First-principles data

Compound, Space group, System, Method, Remark, Result, observed
Cd2SO, P4/mmm, +0.5% biaxial strain in the (110) plane, PET-OMat-S (machine-learned potential), -, mean atomic volume 17.5 A^3/atom, -
ordered PdNiGe0.5Si1.5, Pm, -2.4% (010) biaxial strain, MACE-MPA-0 (machine-learned potential), -, "energy difference ΔE with respect to the unstrained lattice 7.040 meV per atom; average in-plane normal stress (+ tensile, − compressive) -3.200 GPa", -
BiSbTe3, -, freestanding sheet, PBE, -, ionization energy 5.23 eV, -
CsCl-type LiAg, Pm-3m, -, LDA, -, Voigt-Reuss-Hill Poisson ratio ν_VRH 0.371, -
LaMnPS, P4/nmm, under an applied pressure of 8 GPa, PBEsol, -, average DOS within approximately ±0.2 eV of the Fermi level 0.487 states/eV per atom; spin polarisation of the electronic states near the Fermi level -2.57 %; highest spin magnetic moment among all atomic sites 1.590 μ_B, -
AgInCl4, C2/m, -, PET-OMAD-S+D3(BJ) (machine-learned potential), -, mean atomic volume 23.3 A^3/atom, -
YCo2Si2, I4/mmm, -, PBEsol, -, average DOS within approximately ±0.2 eV of the Fermi level 0.560 states/eV per atom; direction-averaged ωp 3.945 eV; Drude plasma frequency for light polarized in the basal plane 3.433 eV; c-axis Drude plasma frequency 4.808 eV; direction-averaged ρλ 13.86 10⁻¹⁶ Ω m²; basal-plane resistivity scaling figure of merit (ρ0λ) 16.19 10⁻¹⁶ Ω m², -
Zr2Fe3Ge, P6_3/mmc, "(0001) plane strained biaxially by -3.6%, remaining dimensions unchanged", LDA, -, "average DOS within approximately ±0.4 eV of the Fermi level 0.824 states/eV per atom; spin polarisation of the electronic states near the Fermi level -13.08 %; highest spin magnetic moment among all atomic sites 1.203 μ_B; energy difference ΔE with respect to the unstrained lattice 59.67 meV per atom; average in-plane normal stress (+ tensile, − compressive) -20.91 GPa", -
LaAu, Cmcm, +1% biaxial strain in the (001) plane, vdW-DF2, "doubtful: the pseudopotential, basis or grid may have caused an error; without LO-TO splitting", highest phonon wavenumber at q = 0 (without LO–TO splitting) 117 cm-1, -
KAsO2, Pbcm, -, PBEsol, -, a-axis lattice constant 7.160 Å; length of lattice vector b 7.389 Å; cell parameter along the c axis 5.417 Å; density 3.384 g/cm3; mean NN distance 1.978 Å; minimum distance from As to its nearest neighbors 1.711 Å, "a = 7.151, b = 7.48, c = 5.392 Å (crystal structure determination, on the paper's own axes)"
Na2Sr6BiSbO12, R-3, -, PBE+D3, doubtful: it includes the strain energy of another functional's geometry, E_form -2.47 eV per atom, -
MoCl6, Im-3m, -, HSE06, -, computed bandgap 2.25 eV, -